{"formula": "Li2NiIn", "sg": "F-43m", "case": "-2.4% biaxial strain in the (111) plane", "xc": "DFT-LDA", "calculated band-gap energy [eV]": 0.00}
{"formula": "InCu₃O₂", "sg": "R3̄m", "case": "+3.6% (0001) biaxial strain", "xc": "LDA (VWN)", "calculated band-gap energy [eV]": 0.00}
{"formula": "Cu₂NiWO₆", "sg": "R3", "xc": "PET-OMat-S (machine-learned potential)", "cell volume per atom [Å3/atom]": 10.8}
{"formula": "cubic perovskite lanthanum gallium oxide", "xc": "DFT (PBEsol)", "cell volume per atom [Å3/atom]": 11.6, "measured": "LaGaO3 (Pnma): volume 11.74 Å³/atom (diffraction)"}
{"formula": "TiAl₃O₆", "sg": "R3", "xc": "HSE03", "maximum atom-resolved spin moment [Bohr magnetons]": 0.920}
{"formula": "WVS₃Te", "sg": "P3m1", "xc": "DFT-LDA", "remark": "doubtful: it includes the strain energy of another functional's geometry", "formation energy from the elements [eV per atom]": -0.77}
{"formula": "ordered CuIn₀.₅Ga₀.₅O₂", "sg": "P3̄m1", "xc": "DFT (PBEsol)", "remark": "doubtful", "static ε_r": 10.1}
{"formula": "manganese aluminum", "sg": "Pm3̄m", "xc": "PBEsol+U", "mean density of states in a window of roughly ±0.2 eV centred on E_F [states/eV per atom]": 1.023, "mean magnitude of the group velocity on the Fermi surface [10⁵ m/s]": 2.632, "spin polarization ratio near the Fermi energy [%]": -82.85, "maximum atom-resolved spin moment [Bohr magnetons]": 1.837, "measured": "MnAl (τ, P4/mmm): ordered moment 1.94 μB (for Mn)"}